compound & symmetry & case & functional & result & lab value \\
\hline
niobium arsenide & I41md & - & PBEsol & lattice parameter a 3.438 Å; unit-cell parameter c 11.59 Å; ρ_calc 8.133 g/cc; average nearest-neighbor distance 2.602 Å; smallest first-neighbour distance of arsenic 2.602 Å; d_max from As to its first coordination shell 2.608 Å & a = 3.449, c = 11.665 Å, density = 7.93 g/cm³ (tetragonal) \\
VW3 & Cmmm & +2.4% biaxial strain in the (010) plane & r2SCAN & lattice parameter a 3.202 Å; unit-cell edge length b 4.364 Å; unit-cell parameter c 8.960 Å; ρ_calc 15.98 g/cc; average nearest-neighbor distance 2.706 Å; smallest first-neighbour distance of tungsten 2.706 Å & - \\
ZrTi3O8 & Pm & -1% uniaxial strain along [100] & PBEsol & lattice parameter a 5.976 Å; unit-cell edge length b 3.778 Å; unit-cell parameter c 9.244 Å; ρ_calc 2.887 g/cc; average nearest-neighbor distance 1.854 Å; smallest first-neighbour distance of zirconium 1.928 Å & - \\
TiNiGeSi & Pm & -0.8% biaxial strain in the (001) plane & PBEsol & lattice parameter a 5.895 Å; unit-cell edge length b 2.860 Å; unit-cell parameter c 6.554 Å; ρ_calc 6.231 g/cc; average nearest-neighbor distance 2.404 Å; smallest first-neighbour distance of titanium 2.561 Å & - \\
AgZn2InSe4 & Pm & - & LDA & lattice parameter a 6.764 Å; unit-cell edge length b 4.047 Å; unit-cell parameter c 7.026 Å; ρ_calc 5.779 g/cc; average nearest-neighbor distance 2.444 Å; conventional unit-cell parameter β 90.06 ° & - \\
titanium tribromide & - & two-dimensional crystal, -1.5% uniaxial strain along a shortest lattice vector & PBEsol & lattice parameter a 6.128 Å; unit-cell edge length b 10.96 Å; average nearest-neighbor distance 2.524 Å; thickness between the outermost atoms 3.106 Å; smallest first-neighbour distance of bromine 2.504 Å; d_max from Br to its first coordination shell 2.585 Å & - \\
HfSi & P63/mmc & - & PBE & lattice parameter a 3.741 Å; unit-cell parameter c 6.650 Å; ρ_calc 8.511 g/cc; average nearest-neighbor distance 2.726 Å; smallest first-neighbour distance of hafnium 2.726 Å; d_max from Hf to its first coordination shell 2.726 Å & HfSi (FeB type, Pnma): density = 10.27 g/cm³ \\
HZO & P-4m2 & +2% uniaxial strain along [110] & PBEsol & lattice parameter a 3.597 Å; unit-cell parameter c 5.141 Å; ρ_calc 8.335 g/cc; average nearest-neighbor distance 2.073 Å; smallest first-neighbour distance of zirconium 2.079 Å; d_max from Zr to its first coordination shell 2.079 Å & - \\
Si4Ge3C & Pm & - & PBE & lattice parameter a 6.495 Å; unit-cell edge length b 3.743 Å; unit-cell parameter c 6.581 Å; ρ_calc 3.764 g/cc; average nearest-neighbor distance 2.210 Å; conventional unit-cell parameter β 109.3 ° & - \\
K2CuAs & Cmcm & - & PBE & lattice parameter a 10.15 Å; unit-cell edge length b 7.622 Å; unit-cell parameter c 5.960 Å; ρ_calc 3.121 g/cc; average nearest-neighbor distance 2.892 Å; smallest first-neighbour distance of copper 2.357 Å & - \\
lithium indium oxide & I41/amd & - & PBEsol & lattice parameter a 4.339 Å; unit-cell parameter c 9.269 Å; ρ_calc 5.852 g/cc; average nearest-neighbor distance 2.174 Å; smallest first-neighbour distance of indium 2.174 Å; d_max from In to its first coordination shell 2.179 Å & a = 4.316, c = 9.347 Å (tetragonal, α-LiFeO2 type, X-ray diffraction) \\
Ge3Si & P-3m1 & +1% biaxial strain in the (11-20) plane & LDA & lattice parameter a 3.949 Å; unit-cell parameter c 13.07 Å; ρ_calc 4.662 g/cc; average nearest-neighbor distance 2.412 Å; smallest first-neighbour distance of germanium 2.404 Å; d_max from Ge to its first coordination shell 2.467 Å & - \\
Hf2Mo2C3 & R3m & +2% biaxial strain in the (11-20) plane & PBE & lattice parameter a 3.255 Å; unit-cell parameter c 30.52 Å; ρ_calc 10.59 g/cc; average nearest-neighbor distance 2.177 Å; smallest first-neighbour distance of carbon 2.045 Å; d_max from C to its first coordination shell 2.389 Å & - \\
TaNbO5 & Pmn21 & -0.5% uniaxial strain along [010] & LDA & lattice parameter a 3.814 Å; unit-cell edge length b 3.848 Å; unit-cell parameter c 12.92 Å; ρ_calc 6.199 g/cc; average nearest-neighbor distance 1.891 Å; smallest first-neighbour distance of niobium 1.821 Å & - \\
ScNbH2 & Pmmm & - & PBE & lattice parameter a 3.068 Å; unit-cell edge length b 3.089 Å; unit-cell parameter c 4.916 Å; ρ_calc 4.984 g/cc; average nearest-neighbor distance 1.949 Å; smallest first-neighbour distance of niobium 1.928 Å & - \\
ZrTa4C5 & R-3m & +2.4% uniaxial strain along [0001] & r2SCAN & lattice parameter a 3.170 Å; unit-cell parameter c 40.04 Å; ρ_calc 12.51 g/cc; average nearest-neighbor distance 2.250 Å; smallest first-neighbour distance of tantalum 2.231 Å; d_max from Ta to its first coordination shell 2.259 Å & - \\